Relaxed structures from a DFT study of Se on F's site in MgF2 (P42/mnm)

They can include metastable forms and reference structures, such as a clean host or a free molecule. Learned potentials proposed many of the starting structures, and made any amorphous part.

A periodic cell (F51Mg26Se, charge +3), relaxed in HSE06:
78
Lattice="9.2388 0 -3.0447 0 4.6194 -9.1341 4.6194 9.2388 0" pbc="T T T"
F 10.145 12.958 -10.76
F 8.328 5.479 -10.702
Mg 6.872 6.847 -10.7
F 8.166 10.133 -10.746
Mg 11.464 11.58 -10.731
F 10.08 8.5 -10.544
Mg 4.63 4.539 -9.269
F 3.2 7.639 -9.282
Mg 9.184 4.528 -9.175
F 5.946 5.964 -9.173
F 7.788 7.72 -9.165
Mg 11.549 9.058 -9.205
Mg 4.636 9.213 -9.172
Mg 8.811 9.298 -9.176
F 10.505 10.659 -9.164
F 7.872 12.398 -9.191
F 12.416 12.378 -9.21
F 5.961 10.662 -9.143
F 10.288 8.354 -7.859
Se 2.221 6.715 -7.815
F 12.796 10.046 -7.819
F 0.931 3.773 -7.693
F 5.504 3.763 -7.66
F 8.308 5.432 -7.665
F 3.562 5.483 -7.726
Mg 6.915 6.808 -7.65
F 5.548 8.285 -7.697
Mg 6.929 11.603 -7.672
F 8.258 10.12 -7.577
Mg 11.528 11.642 -7.6
F 3.508 9.874 -7.489
F 3.253 3.241 -6.182
F 1.466 5.939 -6.169
F 7.851 7.793 -6.181
F 10.649 10.61 -6.159
F 5.997 10.722 -6.179
F 7.876 3.144 -6.11
Mg 9.243 4.542 -6.125
F 5.956 6.039 -6.111
F 10.603 5.965 -6.108
Mg 5.016 9.122 -6.059
Mg 9.249 9.208 -6.116
Mg 4.708 4.533 -6.037
F 3.585 7.765 -5.677
Mg 2.345 2.334 -4.679
Mg 6.942 2.253 -4.575
F 0.935 3.718 -4.637
F 5.62 3.679 -4.564
F 3.719 5.377 -4.575
F 8.304 5.457 -4.647
Mg 11.492 6.837 -4.579
Mg 6.976 6.887 -4.591
F 10.15 8.29 -4.628
F 8.296 10.119 -4.644
F 12.982 10.135 -4.555
F 10.15 3.619 -4.529
Mg 2.413 6.747 -4.463
F 5.73 8.417 -4.459
F 1.309 1.466 -3.172
F 3.284 3.185 -3.173
F 5.987 1.351 -3.089
Mg 9.135 4.627 -3.102
F 5.955 6.06 -3.079
F 12.466 7.672 -3.072
F 7.887 7.768 -3.078
Mg 13.704 9.102 -3.07
Mg 4.597 9.23 -3.064
Mg 9.191 9.217 -3.135
F 7.866 3.14 -3.029
Mg 4.682 4.576 -3.048
F 10.586 5.959 -3.041
F 3.235 7.784 -2.993
Mg 2.339 2.325 -1.785
F 3.582 0.835 -1.568
Mg 6.859 6.981 -1.586
F 5.529 3.67 -1.522
F 3.648 5.411 -1.521
F 5.585 8.466 -1.487

A periodic cell (F51Mg26Se, charge +2, net moment 1 μB), relaxed in HSE06:
78
Lattice="9.2388 0 -3.0447 0 4.6194 -9.1341 4.6194 9.2388 0" pbc="T T T"
F 10.385 13.103 -10.8
F 10.209 8.267 -10.684
F 8.162 5.519 -10.594
Mg 6.934 7.099 -10.567
F 8.332 10.005 -10.625
Mg 11.532 11.38 -10.625
F 8.003 12.384 -9.186
F 12.503 12.426 -9.206
Se 1.005 4.635 -9.143
Mg 4.702 4.663 -9.141
Mg 9.189 4.698 -9.056
F 5.991 6.127 -9.125
F 10.605 6.14 -9.129
F 3.209 7.741 -9.138
F 7.919 7.815 -9.07
Mg 9.317 9.168 -9.105
Mg 4.641 9.26 -9.125
F 10.595 10.655 -9.12
F 6.004 10.761 -9.132
F 12.941 10.166 -7.665
F 5.602 3.784 -7.642
F 3.689 5.517 -7.63
F 8.288 5.524 -7.564
Mg 6.959 6.964 -7.56
F 5.594 8.381 -7.629
F 10.255 8.37 -7.553
F 3.668 10.014 -7.595
F 8.365 10.068 -7.616
Mg 7.084 11.491 -7.606
Mg 11.563 11.577 -7.646
Mg 2.466 7.028 -7.479
F 1.217 3.918 -7.329
F 7.893 3.217 -6.15
F 3.364 3.154 -6.098
Mg 9.248 4.612 -6.082
Mg 4.643 4.652 -6.107
F 10.595 6.039 -6.089
F 5.994 6.092 -6.083
Mg 4.706 9.258 -6.086
Mg 9.305 9.261 -6.074
F 6.039 10.699 -6.136
F 10.612 10.733 -6.097
F 3.33 7.845 -5.99
F 7.952 7.814 -6.03
Mg 6.924 2.481 -4.657
Mg 2.32 2.35 -4.621
F 0.951 3.775 -4.569
F 5.59 3.829 -4.572
F 8.295 5.441 -4.556
F 3.689 5.523 -4.585
Mg 11.521 6.764 -4.579
Mg 6.949 6.92 -4.566
F 5.616 8.402 -4.559
F 8.318 10.113 -4.574
F 12.787 10.145 -4.646
F 10.186 3.665 -4.547
Mg 2.346 6.938 -4.521
F 10.414 8.485 -4.407
F 1.386 1.512 -3.053
F 3.333 3.211 -3.141
Mg 4.641 4.684 -3.076
F 7.996 7.704 -3.054
Mg 4.578 9.307 -3.129
Mg 9.114 9.253 -3.052
Mg 12.049 9.311 -3.056
F 6.05 1.443 -3.045
F 7.871 3.15 -3.044
Mg 9.236 4.56 -3.045
F 10.556 5.979 -3.033
F 6.013 6.078 -3.022
F 12.479 7.514 -3.035
F 3.293 7.782 -2.962
F 5.861 8.534 -1.823
Mg 2.441 2.429 -1.65
F 3.7 0.902 -1.521
F 5.555 3.796 -1.525
F 3.648 5.397 -1.528
Mg 7.051 6.826 -1.546

A periodic cell (F51Mg26Se, charge +1, net moment 2 μB), relaxed in HSE06:
78
Lattice="9.2388 0 -3.0447 0 4.6194 -9.1341 4.6194 9.2388 0" pbc="T T T"
F 10.189 8.28 -10.661
F 8.334 10.071 -10.652
F 10.241 12.975 -10.685
Mg 11.53 11.436 -10.625
Mg 6.883 7.065 -10.548
F 8.122 5.543 -10.423
F 12.475 12.414 -9.162
F 7.895 12.469 -9.164
Mg 4.677 4.636 -9.139
Mg 9.273 4.6 -9.094
Se 1.149 5.4 -9.149
F 5.965 6.112 -9.095
F 10.672 6.069 -9.149
F 3.248 7.833 -9.136
F 7.842 7.875 -9.079
Mg 9.261 9.215 -9.112
Mg 4.657 9.272 -9.118
F 6.049 10.647 -9.136
F 10.63 10.611 -9.12
F 5.574 3.742 -7.636
F 8.352 5.526 -7.599
F 3.756 5.566 -7.605
Mg 6.959 6.929 -7.567
Mg 11.555 6.933 -7.581
F 5.549 8.333 -7.603
F 10.179 8.335 -7.588
F 3.705 10.084 -7.594
F 8.345 10.132 -7.617
F 12.992 10.164 -7.616
Mg 6.983 11.546 -7.617
Mg 11.57 11.545 -7.638
Mg 2.5 7.066 -7.489
F 0.997 3.666 -7.435
F 3.305 3.197 -6.098
F 7.843 3.252 -6.137
Mg 4.644 4.631 -6.105
Mg 9.254 4.599 -6.093
F 6.047 6.02 -6.073
F 10.635 5.987 -6.097
F 7.9 7.823 -6.057
Mg 4.699 9.267 -6.069
Mg 9.26 9.254 -6.09
F 6.094 10.617 -6.093
F 10.575 10.722 -6.126
F 3.291 7.894 -5.98
F 12.747 10.156 -4.803
Mg 6.882 2.437 -4.675
Mg 2.345 2.313 -4.61
F 10.19 3.655 -4.552
F 5.545 3.769 -4.551
F 8.338 5.457 -4.558
F 3.721 5.56 -4.6
Mg 11.516 6.827 -4.589
Mg 6.969 6.909 -4.561
F 5.605 8.339 -4.578
F 0.945 3.703 -4.543
F 10.243 8.358 -4.549
F 8.385 10.149 -4.538
F 3.298 3.275 -3.152
F 6.205 1.276 -3.051
Mg 4.626 4.715 -3.075
F 6.07 5.999 -3.053
Mg 4.661 9.215 -3.086
Mg 9.22 9.184 -3.057
Mg 7.921 0.257 -3.043
F 1.467 1.433 -3.034
F 7.872 3.105 -3.041
Mg 9.243 4.569 -3.04
F 10.609 5.963 -3.038
F 12.418 7.669 -3.041
F 3.245 7.785 -3.013
F 7.933 7.758 -3.048
F 5.627 8.28 -1.704
F 3.822 0.966 -1.571
Mg 2.503 2.442 -1.646
F 5.499 3.741 -1.556
F 3.689 5.478 -1.516
Mg 6.971 6.894 -1.528

A periodic cell (F51Mg26Se, charge -1), relaxed in HSE06 with forces of up to 0.24 eV/Å left:
78
Lattice="9.2388 0 -3.0447 0 4.6194 -9.1341 4.6194 9.2388 0" pbc="T T T"
Mg 6.926 6.905 -10.662
F 8.334 10.105 -10.652
F 7.99 5.246 -10.559
Mg 11.462 11.448 -10.598
F 10.141 12.942 -10.639
F 10.439 8.655 -10.445
Mg 9.238 4.629 -9.183
F 7.91 7.789 -9.156
Mg 4.613 4.658 -9.132
F 5.951 6.105 -9.106
F 10.652 6.057 -9.073
F 3.407 7.852 -9.122
Mg 4.669 9.279 -9.123
Mg 9.233 9.281 -9.097
F 6.046 10.652 -9.142
F 12.504 12.354 -9.104
F 7.859 12.461 -9.134
F 10.541 10.758 -9.015
F 5.586 3.787 -7.609
F 3.733 5.547 -7.583
F 8.276 5.483 -7.645
Mg 6.943 6.939 -7.619
F 5.615 8.396 -7.583
F 10.202 8.399 -7.599
F 3.708 10.109 -7.57
F 8.28 10.119 -7.587
F 12.942 10.113 -7.584
Mg 6.935 11.566 -7.624
Mg 11.576 11.573 -7.572
F 5.451 12.843 -7.612
Mg 2.439 7.061 -7.528
F 10.539 6.136 -6.185
F 3.24 3.229 -6.131
Mg 4.638 4.64 -6.093
Mg 9.244 4.651 -6.141
F 6.03 6.056 -6.083
F 7.894 7.806 -6.099
Mg 9.266 9.24 -6.084
F 6.041 10.66 -6.097
F 10.57 10.717 -6.104
F 7.922 3.166 -6.048
F 3.365 7.815 -6.002
Mg 4.68 9.264 -6.048
F 10.457 4.04 -4.788
F 12.618 9.854 -4.679
Mg 2.334 2.325 -4.608
Mg 6.94 2.279 -4.555
F 0.939 3.741 -4.614
F 5.559 3.724 -4.627
F 3.725 5.509 -4.561
F 8.343 5.477 -4.576
Mg 11.471 6.811 -4.603
Mg 2.341 6.948 -4.561
Mg 6.985 6.91 -4.568
F 10.154 8.313 -4.566
F 8.331 10.122 -4.585
F 5.605 8.35 -4.542
F 3.359 3.194 -3.162
F 1.428 1.429 -3.132
F 5.974 1.418 -3.052
Se 10.049 1.818 -3.064
Mg 9.339 4.422 -3.051
Mg 4.704 4.621 -3.066
F 6.057 6.022 -3.062
Mg 13.621 8.958 -3.059
F 7.611 3.373 -3.042
F 10.542 5.999 -3.036
F 12.363 7.594 -3.036
F 3.273 7.73 -3.044
F 7.866 7.829 -3.041
Mg 4.643 9.232 -3.009
Mg 9.254 9.223 -3.049
F 3.745 0.922 -1.556
Mg 2.457 2.441 -1.622
F 3.714 5.483 -1.552
F 5.554 3.733 -1.501
Mg 6.973 6.91 -1.536
F 5.478 8.207 -1.534

A periodic cell (F51Mg26Se, charge +4, net moment 1 μB), relaxed in DD-RSH-CAM with forces of up to 0.10 eV/Å left:
78
Lattice="9.2388 0 -3.0447 0 4.6194 -9.1341 4.6194 9.2388 0" pbc="T T T"
F 10.121 12.954 -10.788
F 8.365 5.462 -10.708
Mg 6.879 6.851 -10.697
F 8.242 10.129 -10.731
Mg 11.403 11.562 -10.735
F 10.214 8.491 -10.425
Mg 4.675 4.545 -9.306
Mg 9.122 4.46 -9.172
F 5.967 5.964 -9.17
F 7.783 7.724 -9.172
Mg 4.727 9.301 -9.163
Mg 8.826 9.272 -9.159
F 12.356 12.366 -9.209
F 7.873 12.472 -9.187
F 3.004 7.481 -9.12
Mg 11.554 9.179 -9.082
F 6.037 10.698 -9.144
F 10.497 10.703 -9.139
Se 2.091 6.594 -7.778
F 10.309 8.395 -7.824
F 12.796 10.011 -7.825
F 0.936 3.803 -7.699
F 5.469 3.81 -7.65
F 8.324 5.433 -7.689
F 3.438 5.568 -7.699
F 5.537 8.304 -7.71
Mg 6.976 11.628 -7.671
Mg 6.929 6.818 -7.647
F 8.288 10.134 -7.592
Mg 11.493 11.69 -7.571
F 3.506 9.879 -7.445
F 3.262 3.28 -6.177
F 1.547 5.933 -6.166
F 7.829 7.813 -6.181
F 10.655 10.648 -6.151
F 6.042 10.716 -6.199
F 7.865 3.168 -6.109
Mg 9.247 4.56 -6.144
F 10.655 5.95 -6.13
F 5.985 6.021 -6.122
Mg 5 9.152 -6.098
Mg 9.244 9.232 -6.107
Mg 4.779 4.497 -5.966
F 3.424 7.714 -5.902
Mg 2.353 2.343 -4.704
F 0.907 3.7 -4.659
F 8.329 5.478 -4.664
Mg 6.978 2.243 -4.56
F 10.165 3.619 -4.552
F 3.802 5.426 -4.566
Mg 11.472 6.819 -4.58
Mg 6.974 6.897 -4.598
F 10.142 8.291 -4.64
F 8.321 10.146 -4.646
F 13 10.107 -4.553
F 5.653 3.667 -4.508
F 5.618 8.355 -4.518
Mg 2.485 6.768 -4.429
F 1.363 1.441 -3.191
F 3.279 3.232 -3.213
Mg 9.204 9.234 -3.157
F 6.032 1.345 -3.08
Mg 9.127 4.643 -3.134
F 6.02 6.042 -3.054
F 12.412 7.628 -3.059
F 7.855 7.816 -3.098
Mg 13.638 9.016 -3.089
F 7.904 3.137 -3.005
Mg 4.712 4.592 -3.027
F 10.576 5.938 -3.046
F 3.256 7.774 -2.988
Mg 4.644 9.212 -3.046
Mg 2.368 2.362 -1.856
F 3.623 0.896 -1.567
Mg 6.918 6.995 -1.591
F 5.498 3.66 -1.491
F 3.669 5.393 -1.483
F 5.562 8.421 -1.475

A periodic cell (F51Mg26Se, charge +3), relaxed in DD-RSH-CAM:
78
Lattice="9.2388 0 -3.0447 0 4.6194 -9.1341 4.6194 9.2388 0" pbc="T T T"
F 10.117 12.949 -10.761
F 8.334 5.463 -10.703
Mg 6.875 6.842 -10.703
F 8.169 10.152 -10.737
Mg 11.439 11.584 -10.725
F 10.061 8.585 -10.506
Mg 4.633 4.543 -9.28
F 3.196 7.585 -9.283
Mg 9.178 4.514 -9.177
F 5.961 5.955 -9.173
F 7.752 7.731 -9.166
Mg 11.531 9.072 -9.204
Mg 4.66 9.201 -9.173
Mg 8.797 9.285 -9.185
F 10.542 10.676 -9.152
F 7.84 12.435 -9.183
F 12.386 12.396 -9.209
F 5.986 10.646 -9.139
F 10.292 8.367 -7.878
Se 2.234 6.688 -7.817
F 12.79 10.056 -7.822
F 5.482 3.769 -7.659
F 8.332 5.445 -7.675
F 3.555 5.538 -7.737
F 5.529 8.286 -7.676
Mg 6.929 11.597 -7.671
F 5.506 12.967 -7.69
Mg 6.916 6.81 -7.646
F 8.276 10.123 -7.596
Mg 11.521 11.647 -7.598
F 3.5 9.863 -7.468
F 3.241 3.247 -6.18
F 1.54 5.893 -6.208
F 7.838 7.799 -6.179
F 10.649 10.63 -6.154
F 6.037 10.692 -6.174
F 7.853 3.162 -6.112
Mg 9.241 4.551 -6.126
F 5.987 6.012 -6.112
F 10.638 5.953 -6.124
Mg 4.984 9.138 -6.055
Mg 9.24 9.228 -6.116
Mg 4.734 4.505 -6.015
F 3.546 7.8 -5.664
Mg 2.341 2.33 -4.681
Mg 6.955 2.25 -4.571
F 0.909 3.7 -4.639
F 3.764 5.393 -4.578
F 8.327 5.47 -4.639
Mg 11.485 6.83 -4.583
Mg 6.977 6.892 -4.59
F 10.13 8.29 -4.641
F 8.315 10.13 -4.643
F 12.982 10.114 -4.555
F 10.159 3.632 -4.548
F 5.616 3.664 -4.547
Mg 2.451 6.749 -4.459
F 5.692 8.403 -4.476
F 1.346 1.45 -3.159
F 3.27 3.208 -3.194
F 6.014 1.341 -3.089
Mg 9.142 4.634 -3.094
F 5.983 6.049 -3.078
F 12.414 7.675 -3.068
F 7.857 7.79 -3.082
Mg 13.671 9.063 -3.069
Mg 4.612 9.216 -3.053
Mg 9.195 9.215 -3.144
F 7.866 3.144 -3.025
Mg 4.692 4.583 -3.044
F 10.584 5.973 -3.047
F 3.232 7.771 -2.985
Mg 2.365 2.347 -1.805
F 3.617 0.852 -1.589
Mg 6.864 6.981 -1.586
F 5.517 3.661 -1.529
F 3.671 5.407 -1.506
F 5.538 8.416 -1.482

A periodic cell (F51Mg26Se, charge +2, net moment 1 μB), relaxed in DD-RSH-CAM:
78
Lattice="9.2388 0 -3.0447 0 4.6194 -9.1341 4.6194 9.2388 0" pbc="T T T"
F 10.35 13.102 -10.802
F 10.202 8.256 -10.672
F 8.13 5.514 -10.587
Mg 6.923 7.095 -10.565
F 8.371 10.013 -10.632
Mg 11.526 11.373 -10.624
F 8.003 12.382 -9.186
F 12.475 12.428 -9.198
Se 0.992 4.567 -9.142
Mg 4.697 4.675 -9.137
Mg 9.188 4.691 -9.057
F 5.997 6.13 -9.117
F 10.636 6.131 -9.125
F 3.18 7.735 -9.139
F 7.894 7.83 -9.078
Mg 9.318 9.163 -9.104
Mg 4.655 9.262 -9.122
F 10.624 10.632 -9.118
F 6.054 10.738 -9.132
F 12.965 10.181 -7.653
F 5.58 3.783 -7.644
F 3.709 5.536 -7.619
F 8.31 5.538 -7.575
Mg 6.958 6.967 -7.561
F 5.573 8.374 -7.622
F 10.23 8.35 -7.552
F 3.701 10.038 -7.602
F 8.395 10.074 -7.614
Mg 7.108 11.479 -7.6
Mg 11.561 11.58 -7.645
Mg 2.48 7.044 -7.459
F 1.177 3.91 -7.346
F 3.342 3.173 -6.102
F 7.868 3.233 -6.145
Mg 9.244 4.616 -6.087
Mg 4.648 4.657 -6.104
F 10.621 6.02 -6.087
F 6.024 6.082 -6.082
Mg 4.707 9.269 -6.081
Mg 9.306 9.262 -6.076
F 6.072 10.688 -6.135
F 10.622 10.732 -6.108
F 7.929 7.825 -6.033
F 3.314 7.869 -5.983
Mg 6.912 2.48 -4.661
F 12.757 10.142 -4.653
Mg 2.322 2.358 -4.624
F 10.178 3.659 -4.558
F 0.925 3.766 -4.57
F 5.571 3.819 -4.573
F 3.722 5.543 -4.582
F 8.327 5.453 -4.558
Mg 11.519 6.756 -4.577
Mg 6.952 6.924 -4.568
F 5.592 8.395 -4.562
F 8.347 10.124 -4.573
Mg 2.348 6.937 -4.518
F 10.386 8.479 -4.403
F 3.316 3.242 -3.15
F 1.418 1.509 -3.057
Mg 4.651 4.692 -3.076
F 7.963 7.725 -3.053
Mg 9.112 9.246 -3.052
Mg 4.58 9.301 -3.129
Mg 12.047 9.322 -3.059
F 6.073 1.433 -3.047
F 7.851 3.161 -3.044
Mg 9.245 4.547 -3.049
F 10.581 5.939 -3.034
F 6.052 6.057 -3.022
F 12.402 7.528 -3.032
F 3.265 7.789 -2.967
F 5.816 8.523 -1.806
Mg 2.455 2.447 -1.672
Mg 7.079 6.811 -1.551
F 3.716 0.916 -1.529
F 5.538 3.784 -1.522
F 3.687 5.423 -1.52

A periodic cell (F51Mg26Se, charge +1, net moment 2 μB), relaxed in DD-RSH-CAM with forces of up to 0.15 eV/Å left:
78
Lattice="9.2388 0 -3.0447 0 4.6194 -9.1341 4.6194 9.2388 0" pbc="T T T"
F 10.198 8.294 -10.657
F 8.348 10.069 -10.654
F 10.212 12.971 -10.681
Mg 11.517 11.431 -10.62
Mg 6.884 7.059 -10.543
F 8.109 5.528 -10.441
F 12.45 12.407 -9.157
F 7.876 12.475 -9.161
Mg 4.674 4.64 -9.135
Mg 9.269 4.595 -9.089
Se 1.156 5.4 -9.148
F 5.977 6.11 -9.096
F 10.694 6.087 -9.146
F 3.247 7.831 -9.137
F 7.835 7.869 -9.085
Mg 9.254 9.218 -9.108
Mg 4.664 9.284 -9.118
F 10.636 10.608 -9.118
F 6.063 10.651 -9.137
F 5.558 3.746 -7.635
F 8.357 5.52 -7.6
F 3.768 5.58 -7.597
Mg 6.957 6.93 -7.569
Mg 11.557 6.935 -7.576
F 5.538 8.342 -7.605
F 10.168 8.336 -7.591
F 3.713 10.089 -7.597
F 8.354 10.13 -7.613
F 12.999 10.161 -7.616
Mg 6.983 11.546 -7.604
Mg 11.565 11.545 -7.636
Mg 2.519 7.087 -7.472
F 1.019 3.652 -7.363
F 3.31 3.193 -6.089
F 7.836 3.245 -6.133
Mg 4.643 4.634 -6.103
Mg 9.25 4.6 -6.095
F 6.056 6.025 -6.078
F 10.642 5.985 -6.096
F 7.886 7.821 -6.064
Mg 4.704 9.275 -6.067
Mg 9.259 9.252 -6.091
F 6.109 10.612 -6.081
F 10.59 10.717 -6.126
F 3.292 7.898 -5.976
F 12.736 10.144 -4.784
Mg 6.883 2.431 -4.681
Mg 2.349 2.32 -4.613
F 10.201 3.67 -4.555
F 5.549 3.765 -4.561
F 8.353 5.452 -4.56
F 3.737 5.559 -4.592
Mg 11.509 6.818 -4.592
Mg 6.966 6.91 -4.567
F 5.591 8.341 -4.587
F 0.937 3.711 -4.535
F 10.218 8.348 -4.547
F 8.393 10.14 -4.538
F 3.307 3.277 -3.154
F 6.218 1.262 -3.052
Mg 4.646 4.711 -3.08
F 6.088 5.987 -3.064
F 7.924 7.751 -3.061
Mg 4.658 9.211 -3.093
Mg 9.206 9.168 -3.058
Mg 7.884 0.254 -3.044
F 1.487 1.455 -3.035
F 7.858 3.11 -3.04
Mg 9.248 4.573 -3.041
F 10.62 5.951 -3.038
F 12.337 7.692 -3.039
F 3.221 7.78 -3.013
F 5.648 8.268 -1.773
Mg 2.521 2.463 -1.663
F 3.825 0.966 -1.578
F 5.504 3.741 -1.547
F 3.704 5.479 -1.523
Mg 6.969 6.896 -1.539

A periodic cell (F51Mg26Se, charge -1), relaxed in DD-RSH-CAM:
78
Lattice="9.2388 0 -3.0447 0 4.6194 -9.1341 4.6194 9.2388 0" pbc="T T T"
Mg 6.916 6.9 -10.659
F 8.336 10.11 -10.646
Mg 11.465 11.451 -10.597
F 10.123 12.936 -10.639
F 8.02 5.272 -10.544
F 10.389 8.63 -10.437
Mg 9.235 4.627 -9.175
Mg 4.608 4.661 -9.13
F 5.968 6.094 -9.104
F 10.674 6.056 -9.05
F 7.872 7.806 -9.149
F 3.405 7.883 -9.121
Mg 4.679 9.278 -9.126
Mg 9.229 9.283 -9.092
F 6.053 10.653 -9.14
F 12.468 12.367 -9.1
F 7.837 12.465 -9.136
F 10.571 10.735 -9.026
F 5.555 3.769 -7.61
F 8.298 5.502 -7.64
F 3.773 5.565 -7.569
Mg 6.938 6.939 -7.618
F 5.596 8.39 -7.579
F 10.17 8.389 -7.59
F 3.724 10.117 -7.571
F 8.296 10.133 -7.59
F 12.964 10.125 -7.588
Mg 6.929 11.568 -7.623
Mg 11.567 11.568 -7.576
F 5.42 12.818 -7.598
Mg 2.461 7.076 -7.505
F 10.57 6.115 -6.17
F 3.226 3.232 -6.131
F 7.885 3.181 -6.06
Mg 4.645 4.637 -6.091
Mg 9.24 4.655 -6.144
F 6.052 6.048 -6.083
F 7.873 7.813 -6.096
Mg 9.258 9.241 -6.084
F 6.057 10.654 -6.098
F 10.587 10.701 -6.107
F 3.341 7.843 -5.989
Mg 4.681 9.27 -6.048
F 10.408 4.012 -4.797
F 12.653 9.88 -4.691
Mg 2.333 2.327 -4.616
Mg 6.931 2.275 -4.564
F 0.92 3.738 -4.616
F 5.548 3.724 -4.618
F 3.751 5.522 -4.566
F 8.35 5.481 -4.577
Mg 11.474 6.816 -4.601
Mg 2.336 6.948 -4.551
Mg 6.982 6.91 -4.568
F 10.134 8.308 -4.567
F 8.351 10.129 -4.587
F 5.586 8.345 -4.547
F 1.453 1.427 -3.154
F 3.341 3.218 -3.171
F 5.997 1.4 -3.056
Mg 4.701 4.633 -3.07
F 6.072 6.017 -3.065
Mg 13.615 8.941 -3.059
Mg 9.254 9.223 -3.051
F 7.641 3.321 -3.044
Mg 9.339 4.428 -3.05
F 10.575 5.979 -3.035
F 12.333 7.615 -3.036
F 3.241 7.744 -3.045
F 7.854 7.829 -3.04
Mg 4.642 9.232 -3.017
F 3.784 0.937 -1.567
Mg 2.479 2.454 -1.643
F 3.727 5.492 -1.552
F 5.546 3.737 -1.516
Mg 6.965 6.91 -1.537
F 5.448 8.185 -1.549
Se 0.881 1.759 -0.014

A periodic cell (F51Mg26Se, charge +5), relaxed in HSE06 with forces of up to 0.39 eV/Å left:
78
Lattice="9.2388 0 -3.0447 0 4.6194 -9.1341 4.6194 9.2388 0" pbc="T T T"
F 8.261 10.098 -10.755
F 10.146 12.975 -10.779
F 8.354 5.475 -10.703
Mg 6.873 6.864 -10.693
Mg 11.406 11.566 -10.722
F 10.332 8.241 -10.484
Mg 4.681 4.579 -9.291
Mg 9.113 4.458 -9.171
F 5.955 6.005 -9.157
F 7.845 7.726 -9.168
Mg 4.737 9.337 -9.16
F 10.446 10.632 -9.161
F 12.395 12.298 -9.19
F 7.953 12.429 -9.232
F 10.677 5.958 -9.125
Mg 11.587 9.156 -9.116
Mg 8.758 9.348 -9.112
F 6.07 10.721 -9.12
F 2.972 7.501 -8.992
F 12.842 9.873 -7.882
F 10.392 8.307 -7.85
F 5.492 3.806 -7.66
F 1.038 3.957 -7.738
F 3.424 5.442 -7.709
F 8.302 5.423 -7.675
Se 2.064 6.58 -7.719
F 5.576 8.342 -7.697
Mg 7.031 11.729 -7.686
Mg 6.943 6.832 -7.649
Mg 11.465 11.675 -7.571
F 8.284 10.169 -7.512
F 3.549 9.879 -7.446
F 3.153 7.404 -6.585
F 3.306 3.334 -6.16
F 7.847 7.835 -6.178
F 10.669 10.59 -6.168
F 6.026 10.928 -6.22
F 7.869 3.109 -6.116
Mg 9.199 4.509 -6.128
F 5.955 6.062 -6.147
Mg 9.252 9.226 -6.055
Mg 5.168 9.32 -6.126
Mg 4.795 4.542 -5.98
F 10.56 5.899 -5.983
Mg 2.394 2.418 -4.686
F 8.256 5.445 -4.678
Mg 6.955 2.23 -4.556
F 0.945 3.763 -4.639
F 3.76 5.516 -4.602
Mg 6.954 6.894 -4.611
F 5.54 8.288 -4.602
F 10.159 8.285 -4.593
F 12.988 10.105 -4.583
F 8.299 10.171 -4.63
F 10.13 3.559 -4.518
F 5.645 3.687 -4.509
Mg 11.475 6.816 -4.519
Mg 2.292 6.671 -4.322
F 1.335 1.423 -3.253
F 3.266 3.276 -3.167
Mg 9.096 4.628 -3.173
F 6.003 1.353 -3.072
F 5.995 6.064 -3.05
F 7.847 7.83 -3.12
Mg 13.64 9.053 -3.106
Mg 4.628 9.172 -3.069
Mg 9.184 9.252 -3.129
F 7.908 3.116 -3.004
Mg 4.7 4.618 -3.023
F 10.585 5.878 -2.991
F 12.474 7.602 -3.024
F 3.217 7.742 -3.01
Mg 2.32 2.33 -1.857
Mg 6.927 7 -1.603
F 3.584 0.909 -1.531
F 5.508 3.679 -1.477
F 3.649 5.402 -1.472
F 5.596 8.451 -1.483

A periodic cell (F51Mg26Se, net moment 1 μB), relaxed in HSE06 with forces of up to 0.25 eV/Å left:
78
Lattice="9.2388 0 -3.0447 0 4.6194 -9.1341 4.6194 9.2388 0" pbc="T T T"
Mg 6.901 6.911 -10.655
F 8.116 5.362 -10.632
F 10.218 8.436 -10.601
F 8.309 10.141 -10.646
Mg 11.438 11.453 -10.588
F 10.107 12.932 -10.633
Mg 9.232 4.634 -9.162
Se 1.298 5.939 -9.152
F 7.849 7.815 -9.154
Mg 4.626 4.673 -9.127
F 5.992 6.073 -9.115
F 10.665 6.062 -9.078
F 3.334 7.951 -9.137
Mg 9.205 9.234 -9.111
Mg 4.679 9.307 -9.126
F 10.586 10.63 -9.056
F 6.062 10.652 -9.14
F 12.417 12.424 -9.119
F 7.796 12.547 -9.138
F 5.532 3.738 -7.613
F 8.296 5.516 -7.632
F 3.816 5.64 -7.563
Mg 6.93 6.946 -7.609
Mg 11.542 6.94 -7.569
F 10.13 8.339 -7.596
F 5.553 8.371 -7.583
F 3.695 10.134 -7.57
F 8.304 10.161 -7.614
F 12.972 10.184 -7.571
Mg 6.933 11.581 -7.623
Mg 11.546 11.561 -7.589
F 5.362 12.766 -7.588
Mg 2.517 7.155 -7.454
F 7.853 3.191 -6.06
F 3.216 3.279 -6.133
Mg 4.653 4.647 -6.082
Mg 9.202 4.613 -6.12
F 6.051 6.045 -6.076
F 10.587 6.003 -6.131
F 7.849 7.852 -6.097
Mg 9.233 9.255 -6.092
F 6.07 10.646 -6.103
F 10.592 10.675 -6.1
Mg 4.678 9.305 -6.04
F 3.291 7.933 -5.928
Mg 2.32 2.339 -4.625
Mg 6.908 2.285 -4.571
F 0.895 3.718 -4.599
F 5.582 3.745 -4.579
F 10.221 3.815 -4.626
F 8.314 5.516 -4.571
F 3.755 5.582 -4.575
Mg 11.441 6.827 -4.601
Mg 6.957 6.959 -4.57
F 10.113 8.305 -4.575
F 12.748 9.984 -4.594
F 8.343 10.172 -4.579
F 5.569 8.365 -4.532
F 3.303 3.312 -3.206
F 5.996 1.414 -3.057
F 1.446 1.456 -3.108
Mg 4.687 4.692 -3.074
F 6.082 6.029 -3.062
Mg 9.246 9.238 -3.055
F 7.887 3.149 -3.043
Mg 9.217 4.588 -3.046
F 10.545 5.973 -3.031
F 12.25 7.616 -3.03
F 3.183 7.81 -3.016
F 7.831 7.877 -3.027
Mg 13.514 8.908 -3.047
Mg 4.633 9.255 -3.012
Mg 2.514 2.528 -1.68
F 3.817 1.012 -1.568
F 5.56 3.748 -1.548
F 3.703 5.514 -1.548
Mg 6.94 6.949 -1.53
F 5.375 8.144 -1.545
